Simulation summary

TiVCu₂ [Pmm2, no. 25] | optB86b-vdW | volume 13 Å³ per atom
NbMoN₂ [Pmm2, no. 25] | DFT (PBE) | volume 11 Å³ per atom
TlSe-type TlInTe2 [I4/mcm], +2% biaxial strain in the (110) plane | CHGNet 0.3.0 (machine-learned potential) | volume 37 Å³ per atom [measured: unstrained TlInTe2 (I4/mcm): volume = 32.28 Å³/atom (diffraction)]
SnZrGe₂Si₂N₈ [Pm, no. 6], (010) in-plane biaxial strain of +3% | DFT (PBE) | volume 14 Å³ per atom
θ-Ni₂Si [P6₃/mmc, no. 194] | PET-OMat-S (machine-learned potential) | volume 11 Å³ per atom [measured: volume = 10.22 Å³/atom (diffraction)]
MgHg₇O₈ [P3m1, no. 156] | DFT (PBE) | volume 18 Å³ per atom
InGaAl₂N₄ [P4̄2m, no. 111], (100) in-plane biaxial strain of +3% | MACE-MPA-0 (machine-learned potential) | volume 12 Å³ per atom
SnGeSe₂ [Pmn2₁, no. 31], (010) in-plane biaxial strain of +1.2% | rev-vdW-DF2 | volume 26 Å³ per atom
Fe₅Ni [Cmmm, no. 65], +0.5% uniaxial deformation along [100] | DFT (PBEsol) | volume 11 Å³ per atom
ZrTaCSi [R3m, no. 160], at p = 9 GPa | DFT (PBEsol) | volume 14 Å³ per atom
AgIn₃ [P6̄m2, no. 187] | DFT-LDA | volume 22 Å³ per atom
ZnCdGeSiO6 [R3], +2% uniaxial strain along [0001] | DFT (PBEsol) | volume 10 Å³ per atom